According to LDA, a neutral missing Se atom in tiemannite (mercuric selenide) (32-atom cell, Hg-rich) (remark: doubtful: it includes the strain energy of another functional's geometry) has a formation energy of 1.52 eV. At the HSE06 level, barium magnesium niobate (P$\bar{3}$m1) shows a calculated widest gap near the Fermi level of 4.232 eV and a calculated gap between filled and empty levels of 4.232 eV. According to GGA-PBEsol, a neutral missing In atom in In$_2$Ga$_2$P$_3$Sb (Cmm2) (32-atom cell) has a mean outward shift of the defect site's first shell of neighbours of -0.406 Å and a largest shift of a host atom of 0.887 Å. At the HSEsol level, an AlBN$_2$(11$\bar{2}$0) slab (P3m1) (10.0 Å film) shows a calculated smallest direct gap of 3.875 eV. At the PBE0@PBE level, the (010) surface of InAlPAs (Pm) (6.1 Å film) shows a calculated smallest direct gap of 1.791 eV. At the r²SCAN level, ordered InTe$_{0.5}$Se$_{0.5}$ (P4/mmm) shows a density of states within about 0.4 eV of the Fermi level of 0.377 states/eV per atom, a shear modulus (Hill average) of 23.41 GPa, a Young's modulus (Hill average) of 60.83 GPa, an energy of mixing from InTe and InSe in the Fm-3m structure of 24.73 meV/atom, a Poisson's ratio (Hill average) of 0.299 and a longitudinal speed of sound in a polycrystal of 3.542 km/s. According to HSE06@PBE, a chalcopyrite silver indium telluride(110) slab (9.1 Å film) has a calculated band gap of 1.77 eV. Experiment gives bulk AgInTe2 (I-42d) a band gap of 0.96 eV. According to SevenNet-l3i5 (machine-learned potential), a neutral Al vacancy (11-fold site) in Hf2Al3 (Fdd2) (30-atom cell, Hf-rich) has a formation energy of 1.01 eV.